Calculated properties

vdW-DF-cx+U predicts that Co2 Cu2 O6 Te1 (space group C2/m) has an electronic density of states near the Fermi level (within about 0.4 eV) of 0.348 states/eV per atom, a spin polarization near EF of -76.81 % and a largest local spin magnetic moment μ_spin of 2.572 μ_B. HSE gives Al1 Cu4 Ni2 (space group R3m) a total magnetic moment per atom of 0.2 μB per atom. CHGNet 0.3.0 (machine-learned potential) gives Ir1 Nb1 O6 Pb2 (space group P4/mmm) (P4/mmm site ordering, fraction of unlike pairs = 67%) a total-energy difference E − E(ordered Fm-3m) of 36.88 meV/atom. rev-vdW-DF2 gives Br1 H1 (space group I4mm) a mean atomic volume of 24 Å3/atom. As measured, Br1 H1 (Cmc21) has a volume of 23.36 Å³/atom (diffraction).